Calculated properties

[evGW@r2SCAN] Cd1 Pb3 Se4 [I4/mmm, no. 139]: computed band gap = 0.73 eV
[HSE06 hybrid DFT] cotunnite hafnia [Pnma, no. 62], +3% biaxial strain in the (001) plane: computed band gap = 5.04 eV; vs observed: HfO2 (phase not stated): band gap = 6.0 eV (gate oxide)
[HSE06 hybrid DFT] Bi4 Ge1 S1 Te6 [P-3m1, no. 164]: computed band gap = 0.77 eV
[HSE06+D3] C4H6N2S2Sn [Pmmn, no. 59]: computed band gap = 5.05 eV
[r2SCAN meta-GGA] In2 Ni1 Pd6 [C2/m, no. 12]: computed band gap = 0.00 eV
[HSE06 hybrid DFT] As2 Cu2 Er1 [P-3m1, no. 164], on the lattice of UCu2As2: computed band gap = 0.00 eV
[DFT-LDA] S5 Se2 Te1 Zn8 [P3m1, no. 156], -1.5% biaxial strain in the (0001) plane (remark: doubtful: the gap is so narrow that the bands may be crossed or inverted): computed band gap = 0.12 eV
[rSCAN] copper(I) tetracyanoborate (CuBC4N4) [P-43m, no. 215], +2% biaxial strain in the (110) plane, other dimensions held: computed band gap = 3.29 eV
[evGW0@r2SCAN] ordered W0.75Mo0.25O3 [I4mm, no. 107], -2.4% uniaxial strain along [100]: computed band gap = 1.27 eV
[HSE06 hybrid DFT] SrCaSnPbTe4 [P2/m], +1% uniaxial strain along [010]: computed band gap = 1.73 eV
[r2SCAN meta-GGA] Ca1 Co1 S6 Sr2 [P2_1/c, no. 14], on the lattice of Sr2CaIrS6: computed band gap = 0.28 eV
[SG4] Cd1 Pb3 Sn1 Te5 [R3m, no. 160], +0.8% biaxial strain in the (0001) plane: computed band gap = 0.45 eV
[rev-vdW-DF2] Hf2 S4 Se2 Sn1 [P3m1, no. 156], at 0.5 GPa: computed band gap = 0.45 eV
[r2SCAN meta-GGA] Nb2 Ta1 W6 [C2/m, no. 12]: computed band gap = 0.00 eV
[HSE06 hybrid DFT] Mo1 Se3 Te1 Zr1 [Pm, no. 6]: computed band gap = 0.00 eV
[DFT-LDA] Cu5 In1 Zn4 [P4/mmm, no. 123], -0.8% uniaxial strain along [110]: computed band gap = 0.00 eV
[GGA-PBEsol] Cu1 F6 Ge1 [P-31c, no. 163]: computed band gap = 0.00 eV
[HSE06 hybrid DFT] Al2 Li1 Na1 Se4 [I-42m, no. 121], on the lattice of LiAgAl2Se4: computed band gap = 3.04 eV
[GW (G0W0@HSE06)] Mg2 S4 Sn1 [Cmc2_1, no. 36]: computed band gap = 2.07 eV; vs observed: Mg2 S4 Sn1 (orthorhombic, Pnma): band gap = 2.05 eV (approximate)
[PBEsol+DMFT] alpha-titanium sesquioxide, +3% uniaxial strain along [1-100]: computed band gap = 0.00 eV; vs observed: unstrained Ti2O3 (α, R-3c): band gap = 0.1 eV (approximate value)
[MS2] Al4 As1 B1 P4 [R3m, no. 160]: computed band gap = 1.27 eV
[GW (G0W0@HSE06)] Bi1 S3 Sb1 [C2/m, no. 12], on the lattice of BiSbSe3: computed band gap = 1.73 eV
[GW (G0W0@PBEsol)] rock salt rubidium fluoride, -1% uniaxial strain along [110]: computed band gap = 9.08 eV; vs observed: unstrained RbF (Fm-3m): band gap = 10.3 eV
[HSE06 hybrid DFT] Al2 Cu6 Ir1 Ni3 [P3m1, no. 156]: computed band gap = 0.00 eV
[GGA-PBEsol] Ba1 Cd3 Mg2 [P4/mmm, no. 123], on the lattice of BaMg2Au3: computed band gap = 0.00 eV
[DFT-LDA] Cd1 Hf1 Pd2 [Fm-3m, no. 225]: computed band gap = 0.00 eV
[HSE06 hybrid DFT] La2 O2 Pd1 Sb2 Zn1 [P-4m2, no. 115]: computed band gap = 0.00 eV
[HSE03] Hf3 In3 Zr2 [Immm, no. 71], on the lattice of Hf3Ti2In3: computed band gap = 0.00 eV
[r2SCAN meta-GGA] Fe1 H3 Na1 [P6_3/mmc, no. 194], spins up-up-down-down: computed band gap = 0.00 eV
[HSE06 hybrid DFT] PbSnO3 [R-3]: computed band gap = 4.25 eV; vs observed: PbSnO3 (Fd-3m): band gap = 2.8 eV (powder, UV-vis diffuse reflectance)
[GGA-PBEsol] Na2HfTaO6 [P4/mmm]: computed band gap = 0.00 eV
[r2SCAN+rVV10] NbMoTe4 [P-3m1], +2% biaxial strain in the (0001) plane: computed band gap = 0.00 eV